When ordered Ag₂ZnIn₀.₅Ga₀.₅ (Cmmm, #65) is calculated with DFT-PBEsol, the mean atomic volume is 17 Å^3/atom.
We ran PET-OMat-S (machine-learned potential) on ordered MgSe₀.₇₅Te₀.₂₅ (R3m, #160) and found that its minimum optical phonon frequency ω_min at the Γ point (imaginary modes negative) is 32.46 cm⁻¹.
When CoNi3 (R-3m) is calculated with MACE-MPA-0 (machine-learned potential) (remark: without LO-TO splitting), the top zone-centre optical mode is 272 cm⁻¹.
We ran DFT-r2SCAN on PtV₃N (Pmmm, #47) and found that its mean atomic volume is 12 Å^3/atom.
When Sn₂Rh (Fm3̄m, #225) ((001) in-plane biaxial strain of -1%) is calculated with PET-MAD-S 1.6 (machine-learned potential), the minimum optical phonon frequency ω_min at the Γ point (imaginary modes negative) is 140.6 cm⁻¹.
We ran DFT-HSE06 on Ni₂LaMgAs₂ (P3̄m1, #164) (remark: without LO-TO splitting) and found that its top zone-centre optical mode is 280 cm⁻¹.
We ran HSEsol on NiWTi₂ (Immm, #71) and found that its calculated band-gap energy is 0.0 eV.
When TiCu4 (I4/m) is calculated with DFT-PBEsol (remark: without LO-TO splitting), the top zone-centre optical mode is 278 cm⁻¹.
We ran r2SCAN+D3(BJ) on Ba3Lu4O9 (R32) and found that its calculated band-gap energy is 3.6 eV. As measured, Ba3Lu4O9 (R3) has a band gap of 5.64 eV (powder, diffuse reflectance).
We ran optB88-vdW on GaFe₅ (C2/m, #12) (under uniaxial strain of +2.4% in the [010] direction) and found that its magnetic moment per atom is 1.9 μB per atom.
We ran DFT-r2SCAN on ordered Mg₀.₅Hg₀.₅S (Cm, #8) and found that its mean atomic volume is 24 Å^3/atom.
We ran DFT-HSE06 on Zr₂Rh (I4/mcm, #140) and found that its E_f is -0.7 eV/atom.
We ran DFT-r2SCAN on BaYCuS3 (Cmcm) (+2.25% shear strain between [001] and [010]) and found that its low-frequency dielectric constant is 14.
We ran mBEEF on ordered Hf₀.₅Zr₁.₅GeN (P3m1, #156) and found that its mean atomic volume is 15 Å^3/atom.
When ordered Cs₁.₅Rb₀.₅NaAs (P3m1, #156) is calculated with PET-OMAD-S (machine-learned potential), the elastic stiffness coefficient c44 is 9.04 GPa, the VRH Poisson's ratio is 0.258, the longitudinal sound speed in the polycrystalline material is 2.446 km s⁻¹, the shear sound speed (polycrystalline) is 1.396 km s⁻¹ and the Debye temperature (elastic) is 137.7 K.
We ran PET-OMat-S (machine-learned potential) on CrTa₅ (C2/m, #12) (under uniaxial strain of +2% in the [001] direction) and found that its mean atomic volume is 17 Å^3/atom.
We ran WC on Cu₅Pd (P6̄2m, #189) (lattice parameters set to PdZn₅ values) and found that its calculated band-gap energy is 0.0 eV.
When NiSi (Pmmn) (on the lattice of NiAl) is calculated with DFT-r2SCAN (remark: without LO-TO splitting), the top zone-centre optical mode is 307 cm⁻¹. Experimentally, NiSi (Pnma) has a highest zone-centre phonon of 398 cm⁻¹ (film, Raman scattering at room temperature).
When Hf₃STe₅ (R3, #146) is calculated with r2SCAN+D3(BJ), the N(E) within ~0.4 eV of EF is 0.160 states/eV per atom.
When ordered SrLaAgSe₀.₅S₂.₅ (Cm, #8) is calculated with SevenNet-0 (machine-learned potential), the E_f is -1.6 eV/atom.
When Ga3In2Bi5 (I-4m2) (+2.4% biaxial strain in the (100) plane, other dimensions held) is calculated with DFT-r2SCAN (remark: without LO-TO splitting), the top zone-centre optical mode is 175 cm⁻¹.
When Ag2Cu (P63/mmc) is calculated with DFT-PBEsol, the N(E) within ~0.2 eV of EF is 0.276 states/eV per atom, the Drude plasma energy ħω_p averaged over directions is 8.700 eV, the in-plane Drude plasma frequency is 8.725 eV, the ħω_p,c is 8.648 eV, the orientationally averaged ρλ figure of merit is 8.158 10⁻¹⁶ Ω m² and the product of resistivity and electron mean free path in the ab plane is 8.018 10⁻¹⁶ Ω m².
When bismuth oxytelluride (I4/mmm, #139) (under uniaxial strain of +2% in the [001] direction) is calculated with DFT-r2SCAN, the strain averaged over the two transverse directions is -0.410 %.
When La2GaTe (P4/mmm) is calculated with TM, the N(E) within ~0.2 eV of EF is 0.776 states/eV per atom and the mean Fermi speed is 3.310 10⁵ m/s.